Calculated properties

Q: What does WC give for silicon dioxide (Ima2, No. 46) (+2% biaxial strain in the (001) plane)?
A: The mean electron effective mass is 1.19 electron masses.
In the lab, SiO2 (amorphous) shows an electron mass of 0.5 m_e (film, tunnelling effective mass, thermally grown thin oxide, Fowler-Nordheim tunnelling).

Task: estimate the r2SCAN+D3(BJ)-ATM result for TaZrCN (P3m1, No. 156) (-2.4% uniaxial strain along [1-100]).
Answer: volume 11.7 Å³ per atom

Task: estimate the DFT (r2SCAN) result for zirconium titanate (P2_12_12, No. 18).
Answer: lattice constant a 4.742 Å, lattice constant b 5.106 Å, lattice constant c 5.651 Å, density 4.929 g/cm³ and mean distance to the nearest neighbour 1.963 Å
Experimentally, ZrTiO4 (orthorhombic, Pbcn) has a density of 5.15 g/cm³ (theoretical density from unit cell).

Q: What does DFT (PBEsol) give for TmNiBi (F-43m, No. 216)?
A: The formation energy is -0.56 eV per atom.

Task: estimate the SevenNet-l3i5 (machine-learned potential) result for Sn2Al5 (I4/mmm, No. 139).
Answer: formation energy 0.09 eV per atom

Q: What does PET-OMat-S (machine-learned potential) give for NaPtInPb (F-43m, No. 216)?
A: The lowest optical phonon at the zone centre (negative if imaginary) is 69.70 cm⁻¹.

Task: estimate the MACE-MPA-0 (machine-learned potential) result for rhombohedral barium bismuthate (R-3, No. 148).
Answer: energy relative to the C2/m structure -0.28 meV/atom

Task: estimate the hybrid DFT (HSE06) result for 15R-silicon carbide.
Answer: computed band gap 2.88 eV
Experimentally, SiC (R3m) has a band gap of 3.05 eV (15R, indirect, exciton gap).

Task: estimate the LAK result for MnFe2 (Fmmm) (+3% shear strain between [001] and [100]).
Answer: computed band gap 0.00 eV

Q: What does DFT (r2SCAN) give for BaPbSn2O6 (P4/mmm) (+1.6% uniaxial strain along [110], other dimensions held)?
A: The energy relative to the unstrained cell is 2.804 meV/atom and the uniaxial stress, positive in tension is 4.485 GPa.

Q: What does DFT (PBE) give for Ge5SiN8 (F-43m, No. 216) (-3% biaxial strain in the (001) plane)?
A: The density is 6.231 g/cm³, the mean distance to the nearest neighbour is 1.869 Å, the shortest distance from Ge to its first shell of neighbours is 1.871 Å, the longest distance from Ge to its first shell of neighbours is 2.069 Å and the strain normal to the (001) plane is 2.474 %.

Q: What does DFT (PBE) give for Au2CuSn3 (P6_3/mcm, No. 193) (+1% biaxial strain in the (0001) plane)?
A: The volume is 23.0 Å³ per atom.

Q: What does PET-OMat-S (machine-learned potential) give for K5AgSe3 (P-62m, No. 189) (-0.75% biaxial strain in the (0001) plane)?
A: The energy relative to the unstrained cell is 0.676 meV/atom and the mean in-plane stress, positive in tension is -0.384 GPa.

Task: estimate the revTPSS result for Rb2CrF6 (Fm-3m) (+3% biaxial strain in the (001) plane).
Answer: net magnetic moment 0.22 μB per atom

Task: estimate the PET-OMat-S (machine-learned potential) result for A-type yttria (P-3m1, No. 164).
Answer: elastic constant C44 73.08 GPa

Q: What does hybrid DFT (HSE06) give for a two-dimensional crystal of HfSnS4 (on the lattice of TiSnS4)?
A: The computed smallest direct gap is 1.973 eV.

Task: estimate the DFT (PBEsol) result for HfPb5C3Ge3 (P3m1, No. 156).
Answer: lattice constant a 3.569 Å, lattice constant c 24.16 Å, density 9.149 g/cm³, mean distance to the nearest neighbour 2.482 Å, shortest distance from Pb to its first shell of neighbours 2.232 Å and longest distance from Pb to its first shell of neighbours 3.044 Å

Task: estimate the DFT (PBEsol) result for In2GaSb3 (Imm2, No. 44).
Answer: bulk modulus 45 GPa

Task: estimate the SCAN result for FeCo3 (Pmmm, No. 47) (remark: doubtful: it includes the strain energy of another functional's geometry).
Answer: formation energy -0.05 eV per atom

Task: estimate the DFT (PBEsol) result for TiO2 (Fd-3m).
Answer: static dielectric constant 7.1
Measurements on TiO2 (rutile, P42/mnm) find a static permittivity of 100 (static).

Task: estimate the DFT (PBEsol) result for cubic perovskite cesium calcium fluoride (Pm-3m, No. 221).
Answer: bulk modulus 54 GPa
Experiment gives it a bulk modulus of 50.9 GPa (from measured elastic constants).

Task: estimate the DFT (PBE) result for alpha-germanium monotelluride.
Answer: elastic constant C33 35.35 GPa, elastic constant C44 25.14 GPa, Poisson's ratio (Hill average) 0.204, longitudinal speed of sound in a polycrystal 3.281 km/s, transverse speed of sound in a polycrystal 2.000 km/s and elastic Debye temperature 216.2 K
In experiments on it, the Poisson's ratio is 0.27 (resonant ultrasound spectroscopy at room temperature), the longitudinal speed of sound is 3437 m/s, the transverse speed of sound is 1.8 km/s (polycrystal, resonant ultrasound spectroscopy) and the Debye temperature is 205 K (trigonal, distorted NaCl, calorimetric, 3-D Debye fit to heat capacity, 50 K to room temperature).

Task: estimate the DFT (PBEsol) result for MnVAs2 (P-3m1, No. 164) (on the lattice of MnVSb2).
Answer: net magnetic moment 1.31 μB per atom

Task: estimate the PW91 result for γ-indium monoselenide (R3m, No. 160).
Answer: computed smallest direct gap 0.272 eV
In the lab, it shows a smallest direct gap of 1.35 eV (rhombohedral).

Task: estimate the MACE-MPA-0 (machine-learned potential) result for geversite (platinum diantimonide).
Answer: volume 23.4 Å³ per atom
In the lab, it shows a volume of 22.28 Å³/atom (diffraction).

Task: estimate the PBE+U result for Dy2Eu3Rh3 (P63/mcm).
Answer: lattice constant a 8.440 Å and lattice constant c 6.640 Å

Q: What does DFT (r2SCAN) give for LuSc4N5 (I4/m, No. 87)?
A: The formation energy is -2.16 eV per atom.

Task: estimate the hybrid DFT (HSE06) result for hafnium orthosilicate (Cmmm, No. 65).
Answer: computed band gap 3.49 eV
When HfSiO4 (amorphous) is measured, the band gap is 6.0 eV.

Task: estimate the PBE+D3(BJ) result for 3R-MoSSe (R3m, No. 160).
Answer: hole mass (harmonic mean over directions) 0.765 m_e

Q: What does SevenNet-l3i5 (machine-learned potential) give for RhCoAu2 (C2/m)?
A: The lowest optical phonon at the zone centre (negative if imaginary) is 54.68 cm⁻¹.

Q: What does WC give for NiS (Fm-3m) (-0.5% biaxial strain in the (001) plane)?
A: The computed band gap is 0.00 eV.
In experiments on unstrained NiS (hexagonal NiAs-type, low-temperature phase, P63/mmc), the band gap is 0.15 eV (single crystal, optical reflectivity).

Q: What does DFT (PBE) give for a two-dimensional crystal of BiSbS3 (+2.4% biaxial strain in its plane) (remark: doubtful)?
A: The ionization potential is 6.15 eV.